With GGA-PBEsol, we obtain for Ru4RhCo3 (Pmm2) (-1% biaxial strain in the (001) plane) a volume of 12.1 Å³ per atom. With GGA-PBE, we obtain for orthorhombic Mn<sub>2</sub>Zn<sub>3</sub>Ga<sub>2</sub> (Pnma, no. 62) a volume of 14.9 Å³ per atom. With PBE+D3, we obtain for BiSb3Se4Te2 (Pm) a volume of 29.4 Å³ per atom. Calculations on trigonal MgBe<sub>2</sub>As<sub>2</sub> (P-3m1, no. 164) with MACE-MPA-0 (machine-learned potential) yield a volume of 16.3 Å³ per atom. With r2SCAN+rVV10, we obtain for anatase TiO<sub>2</sub> a volume of 11.4 Å³ per atom. When it is measured, the volume is 11.35 Å³/atom (298 K, diffraction). With LDA, we obtain for trigonal IrSe<sub>2</sub> (P-3m1, no. 164) ((0001) biaxial strain, ε = +1.2%) a volume of 19.1 Å³ per atom. Experiment gives unstrained IrSe2 (Pnma) a volume of 19.35 Å³/atom (diffraction). Calculations on orthorhombic MgScYO<sub>4</sub> (Aem2, no. 39) (P = 6 GPa) with r²SCAN yield a volume of 11.2 Å³ per atom. With PBE+D3(BJ), we obtain for tetragonal CuI a volume of 25.1 Å³ per atom. Measurements on CuI (F-43m) find a volume of 27.74 Å³/atom (diffraction).